Simulation summary

ordered GaP0.5As0.5 [P3m1], (0001) biaxial strain, ε = +1.6%
functional: GFN1-xTB (tight binding)
cell volume per atom: 24 Å3/atom

ordered Cs0.5K0.5Cl [Cmcm]
functional: DFT (r2SCAN)
cell volume per atom: 36 Å3/atom

ordered Ba0.8Sr0.2ZrO3 [Cmmm]
functional: DFT (r2SCAN)
cell volume per atom: 15 Å3/atom

LaCo2As2 [I4/mmm], +1.5% biaxial strain in the (001) plane
functional: DFT (LDA)
cell volume per atom: 16 Å3/atom
expt.: unstrained LaCo2As2 (I4/mmm): volume 17.21 Å³/atom (298 K, diffraction)

ordered PbHf0.5Ti0.5O3 [Amm2]
functional: DFT (PBE)
cell volume per atom: 14 Å3/atom

cubic diamond (carbon), uniaxial strain ε = -1% along [110]
functional: Tersoff (force field)
cell volume per atom: 6 Å3/atom
expt.: unstrained C (Fd-3m): volume 5.67 Å³/atom (323 K, diffraction)

Fe5Co2 [Fmmm], -1.2% biaxial strain in the (001) plane
functional: EAM (force field)
cell volume per atom: 11 Å3/atom

RhFe4Pr3B2 [P4/mbm]
functional: DFT (PBE)
cell volume per atom: 17 Å3/atom

ilmenite sodium metaantimonate, (0001) biaxial strain, ε = -1%
functional: PET-OMat-S (machine-learned potential)
cell volume per atom: 13 Å3/atom
expt.: unstrained NaSbO3 (R-3): volume 12.92 Å³/atom (diffraction)

ordered GeHf0.5Ti0.5O3 [I4mm]
functional: MACE-MPA-0 (machine-learned potential)
cell volume per atom: 14 Å3/atom

PtHfGe2 [Pmn2_1], (001) biaxial strain, ε = -2%
functional: DFT (r2SCAN)
cell volume per atom: 17 Å3/atom

V3Ge [Pm-3m]
functional: PET-OMat-S (machine-learned potential)
cell volume per atom: 14 Å3/atom
expt.: V3Ge (Pm-3n): volume 13.65 Å³/atom (diffraction)

SrZrO2Se [P4/mmm]
functional: DFT (LDA)
cell volume per atom: 18 Å3/atom

lanthanum aluminium oxide [I4/mcm]
functional: DFT (PBE)
cell volume per atom: 11 Å3/atom
expt.: LaAlO3 (Pm-3m): volume 11.08 Å³/atom (diffraction)

ordered Sn0.1Si0.4Ge0.5 [Cm], uniaxial strain ε = +1.6% along [001]
functional: DFT (PBEsol)
cell volume per atom: 23 Å3/atom

SnGe2Te3 [Cm]
functional: PET-OMAD-S (machine-learned potential)
cell volume per atom: 28 Å3/atom

In3NAsSb [P3m1]
functional: PET-MAD-S 1.6 (machine-learned potential)
cell volume per atom: 26 Å3/atom

Sn2Cd2GeO8 [C2/m]
functional: MACE-MPA-0 (machine-learned potential)
cell volume per atom: 14 Å3/atom

cobalt disilicide [P6/mmm]
functional: MACE-MPA-0 (machine-learned potential)
cell volume per atom: 12 Å3/atom
expt.: CoSi2 (Fm-3m): volume 12.87 Å³/atom (diffraction)

matlockite (PbFCl) [P4/nmm]
functional: PET-OMAD-S (machine-learned potential)
cell volume per atom: 20 Å3/atom
expt.: volume 20.32 Å³/atom (diffraction)

Sn2GeSe3 [P-3m1]
functional: PET-MAD-S 1.6 (machine-learned potential)
cell volume per atom: 26 Å3/atom

VTi3HfN5 [Cm]
functional: DFT (r2SCAN)
cell volume per atom: 10 Å3/atom

CuW [Pmma]
functional: SevenNet-l3i5 (machine-learned potential)
cell volume per atom: 14 Å3/atom

ε-FeSi-type nickel monosilicide
functional: DFT (PBEsol)
cell volume per atom: 11 Å3/atom
expt.: NiSi (Pnma): volume 12.09 Å³/atom (diffraction)